Computed values

cubic GeS (space group Fm-3m), keeping the GeSe lattice
functional: HSE06
computed band gap Eg: 0.63 eV
expt.: unstrained GeS (phase not stated): band gap = 1.65 eV (direct)

tetragonal SnZnO2 (space group P4mm)
functional: LDA (VWN)
computed smallest direct gap: 1.791 eV

rhombohedral Al5BN6 (space group R3), -1.2% uniaxial strain parallel to [0001]
functional: PET-MAD-S 1.6+D3(BJ) (machine-learned potential)
volume per atom: 9.4 Å^3/atom

zinc-blende InP, sheared by +1.2% between the [110] and [001] axes
functional: r2SCAN
remark: without LO-TO splitting
highest-frequency Γ mode without LO–TO splitting: 297 cm⁻¹
expt.: unstrained InP (zinc blende (B3), F-43m): highest zone-centre phonon = 306.9 cm⁻¹ (confocal micro-Raman)

chalcopyrite CuInS2 (space group I-42d), under biaxial strain of -2% in the (100) plane
functional: PBE
c-axis length: 11.01 Å
theoretical density: 4.676 g/cm³
average nearest-neighbor distance: 2.365 Å
shortest In nearest-neighbour distance: 2.508 Å
maximum distance from In to its first-shell neighbors: 2.511 Å
lattice strain perpendicular to the (100) planes: 2.566 %
expt.: unstrained CuInS2 (I-42d): a = 5.527, c = 11.149 Å (powder X-ray diffraction); unstrained CuInS2 (chalcopyrite, I-42d): density = 4.75 g/cm³

RuNi (space group P4/mmm)
functional: r2SCAN
N(E) within ~0.2 eV of EF: 1.181 states/eV per atom
mean carrier speed at the Fermi energy: 4.285 10⁵ m/s

h-BN (space group P63/mmc), +1% biaxial strain in the (0001) plane
functional: non-SCC DFTB+LJ (tight binding)
average electron effective mass: 0.60 m₀

cubic In (space group I-43d)
functional: PET-OMAD-S (machine-learned potential)
volume per atom: 25.7 Å^3/atom
expt.: In (I4/mmm): volume = 26.02 Å³/atom (diffraction)

tetragonal Na4LiBr5 (space group I4/mmm)
functional: PBE
stiffness matrix element C33: 39.44 GPa
stiffness matrix element C44: 10.60 GPa

zinc-blende GeC (space group F-43m), +3% biaxial strain in the (001) plane, other dimensions held
functional: GLLB-SC
harmonic mean of the directional hole effective masses: 0.334 m₀

Ga4Al2SbPAs4 (space group C2), -1% biaxial strain in the (001) plane
functional: PBEsol
computed band gap Eg: 0.57 eV

tetragonal HgZnSiSe2S2 (space group P-4), under biaxial strain of +1.5% in the (110) plane
functional: PBE+D3(BJ)
computed smallest direct gap: 1.339 eV

orthorhombic AgCuSe (space group Cmcm), sheared by +1.8% between the [001] and [100] axes
functional: PBEsol0
computed band gap Eg: 1.27 eV

cubic GaHg (space group P2_13), +2% [001] uniaxial strain, lateral dimensions fixed
functional: PET-OMAD-S (machine-learned potential)
E_strained − E_unstrained: -1.631 meV/atom
axial stress under uniaxial loading (tensile positive): 0.113 GPa

B20 CoSi (space group P2_13)
functional: r2SCAN
volume per atom: 10.5 Å^3/atom

tetragonal SrLaAlO4 (space group I4mm)
functional: LDA+U
volume per atom: 12.2 Å^3/atom

tetragonal TaWCo6 (space group P4/mmm), under biaxial strain of -0.8% in the (001) plane
functional: r2SCAN
lattice strain perpendicular to the (001) planes: 0.752 %

WMoS2Se2, 2D sheet, biaxially strained in plane by +2.25%
functional: optB86b-vdW
ionization potential: 5.64 eV

NbSe2, 2D sheet, +1.5% in-plane uniaxial strain perpendicular to the shortest lattice vector, other dimensions fixed
functional: PBE
average nearest-neighbor distance: 2.618 Å
vertical distance between the top and bottom atoms: 3.340 Å
shortest Se nearest-neighbour distance: 2.618 Å
maximum distance from Se to its first-shell neighbors: 2.627 Å

rock-salt CdTe (space group Fm-3m)
functional: PBEsol
volume per atom: 27.1 Å^3/atom
expt.: CdTe (F-43m): volume = 34.01 Å³/atom (diffraction)

cubic MgZnSc4O8 (space group F-43m)
functional: PBEsol
average electron effective mass: 0.55 m₀

tetragonal CrAu4 (space group I4/m), -1% uniaxial strain parallel to [100]
functional: PBE
volume per atom: 17.4 Å^3/atom

ZrTiSi2 (space group Pmmn)
functional: PBEsol
maximum distance from Zr to its first-shell neighbors: 3.029 Å

orthorhombic TiWSi4 (space group Amm2)
functional: PBE
lattice constant a: 3.895 Å
unit-cell parameter b: 3.382 Å
c-axis length: 12.91 Å
theoretical density: 6.719 g/cm³
average nearest-neighbor distance: 2.570 Å

rhombohedral Sc5Al3N8 (space group R-3m), at 4 GPa
functional: LDA
remark: doubtful: the gap is so narrow that the bands may be inverted
average electron effective mass: 0.31 m₀

wurtzite ZnS
functional: PBEsol
volume per atom: 19.4 Å^3/atom
expt.: volume = 19.81 Å³/atom (diffraction)

rhombohedral Ni3Pd (space group R-3m)
functional: MACE-MPA-0 (machine-learned potential)
lowest zone-centre optic mode frequency (negative when imaginary): 86.30 cm⁻¹

orthorhombic TaSiC2 (space group Pmm2)
functional: rev-vdW-DF2
theoretical density: 8.331 g/cm³
average nearest-neighbor distance: 1.823 Å
lattice constant a: 2.596 Å
unit-cell parameter b: 2.892 Å
c-axis length: 6.189 Å
average Ta-site bond length (4 nearest neighbors): 2.454 Å

Cu2GaScO4 (space group P-3m1)
functional: MACE-MPA-0 (machine-learned potential)
lowest zone-centre optic mode frequency (negative when imaginary): 51.16 cm⁻¹

rhombohedral PbZrO3 (space group R3m)
functional: PBE
theoretical density: 7.691 g/cm³
average nearest-neighbor distance: 2.115 Å
lattice constant a: 5.921 Å
c-axis length: 7.389 Å
minimum distance from Pb to any other atom: 2.433 Å
expt.: PbZrO3 (Pbam): density = 8.3 g/cm³

Pd2Ni6GeSi7 (space group Pm)
functional: MS2
remark: doubtful: it includes the strain energy of another functional's geometry
ΔHf: -0.37 eV/atom

CsGeI3 (space group P4/mbm)
functional: PBEsol
remark: doubtful: differences from other cells or methods may come from unequal k-meshes, smearings or other settings
volume per atom: 40.2 Å^3/atom
expt.: CsGeI3 (R3m): volume = 42.79 Å³/atom (293 K, diffraction)